Pt$_{2}$SnSe$_{6}$ (space group P$\bar{3}$m1), $\mathrm{Sb_{Se}}$ defect (site 1 of 3), 1 in every 24 substituted by PBE => density of states within about 0.4 eV of the Fermi level 0.192 states/eV per atom
NbWSi$_{4}$ (space group C2/m), neutral $\mathrm{W_{Nb}}$ defect, vs. pure elements, 36 atoms/cell by r2SCAN (remark: doubtful: it includes the strain energy of another functional's geometry) => defect formation energy 0.5 eV
(11$\bar{2}$0)-oriented Zn$_{2}$SSe surface (space group R3m), t$_{film}$ = 7.9 Å by HSE06 => computed band gap 3.2 eV
Al$_{2}$Sc$_{3}$N$_{5}$ (space group R$\bar{3}$m), neutral $\mathrm{V_{Sc}}$ defect (site 1 of 2), 40-atom host supercell by PBEsol (remark: doubtful: the moment doesn't fit the electron count, so bands are partly filled on this k-mesh) => net spin moment of the cell 1.112 μB, largest spin moment on one atom 0.144 μB
FeMn (space group Pm$\bar{3}$m) by LDA => density of states within about 0.2 eV of the Fermi level 1.194 states/eV per atom, mean Fermi velocity 2.977 10⁵ m/s, spin polarisation near the Fermi level 51.88 %, largest spin moment on one atom 1.616 μB
SiGe$_{4}$C$_{7}$ (space group Cm) by LDA => density of states within about 0.4 eV of the Fermi level 0.147 states/eV per atom
GeSi$_{2}$N$_{4}$ (space group P2$_{1}$/m), neutral $\mathrm{Cu_{i}}$ defect, vs. pure elements, 28 atoms/cell by PBE => defect formation energy 3.9 eV
Si7C (space group P-43m) by PBEsol => volume 17 Å³/atom
LaSO (space group Cmce) by SevenNet-l3i5 (machine-learned potential) => energy of formation -2.7 eV/atom
Co5O8 (space group F-43m) by r2SCAN => largest spin moment on one atom 2.712 μB
Sn$_{3}$HfS$_{8}$ (space group Cm) by HSE06 => computed widest gap near the Fermi level 1.134 eV, computed gap between filled and empty levels 1.134 eV
wurtzite copper monoiodide by PBE0 => computed widest gap near the Fermi level 3.585 eV, computed gap between filled and empty levels 3.585 eV; vs experimental value: CuI (zincblende, F-43m): band gap = 3.1 eV
CdZnSSe (space group Pm) by SevenNet-0 (machine-learned potential) => energy of mixing from Zn2SSe and Cd2SSe in the R3m structure 13.60 meV/atom
NbTaP$_{2}$ (space group Cm), neutral $\mathrm{V_{Ta}}$ defect (site 1 of 3), 36-atom host supercell by r2SCAN => density of states within about 0.4 eV of the Fermi level 0.352 states/eV per atom
Zr$_{4}$S$_{5}$O$_{3}$ (space group Pm) by r2SCAN => energy of formation -2.3 eV/atom
(11$\bar{2}$0)-oriented Al$_{2}$CS surface (space group R3m), t$_{film}$ = 8.5 Å by MACE-MPA-0 (machine-learned potential) => surface energy 1.0 J/m2
(010)-oriented Ga$_{4}$PAs$_{3}$ surface (space group Cm), t$_{film}$ = 8.0 Å by PBE => surface energy 0.6 J/m2
Pb$_{5}$S$_{4}$Se (space group C2/m), neutral $\mathrm{V_{Pb}}$ defect (site 1 of 3), vs. pure elements, 30 atoms/cell by r2SCAN (remark: doubtful: it includes the strain energy of another functional's geometry) => defect formation energy 2.2 eV
TiMnAsSb (space group P3m1) by MACE-MPA-0 (machine-learned potential) => shear modulus (Hill average) 48.13 GPa, Young's modulus (Hill average) 116.5 GPa, elastic constant C11 119.1 GPa, elastic constant C12 29.53 GPa, elastic constant C13 54.14 GPa, elastic constant C33 90.56 GPa
(100)-oriented RhIr$_{3}$ surface (space group I4/mmm), t$_{film}$ = 7.6 Å by PBEsol => mean distance to the nearest neighbour 2.628 Å, distance between the film's outermost nuclei 5.656 Å, shortest distance between two atoms 2.625 Å
(100)-oriented TiAg$_{4}$S$_{4}$ surface (space group I$\bar{4}$2m), t$_{film}$ = 5.9 Å by PBE => ionization energy 5.9 eV
(100)-oriented InNi$_{2}$Sb surface (space group Pmn2$_{1}$), t$_{film}$ = 7.7 Å by LDA (remark: doubtful: it includes the strain energy of another functional's geometry) => surface energy 1.4 J/m2
ZrTiGeSi3 (space group C2) by PET-MAD-S 1.6 (machine-learned potential) => energy of formation -0.5 eV/atom
KNaTe (space group F-43m) by PBEsol => volume 38 Å³/atom; vs experimental value: KNaTe (Pnma): volume = 33.78 Å³/atom (diffraction)